Calculated properties

PBE+D3 predicts that anti-CdCl2-type caesium oxide (#166) (at a pressure of 0.5 GPa) has a volume of 33.5 Å³ per atom. When Cs2O (R-3m) at ambient pressure is measured, the volume is 33.10 Å³/atom (diffraction).